[MACE-MPA-0 (machine-learned potential)] Al4PSbAs2 (space group I-4): energy of formation = -0.4 eV per atom
[MACE-MPA-0+D3(BJ) (machine-learned potential)] tetragonal strontium hafnate (space group I4/mcm): energy of formation = -3.6 eV per atom [experiment: SrHfO3 (Pnma): formation enthalpy = -1784 kJ/mol (298 K, Kubaschewski's thermochemical tables)]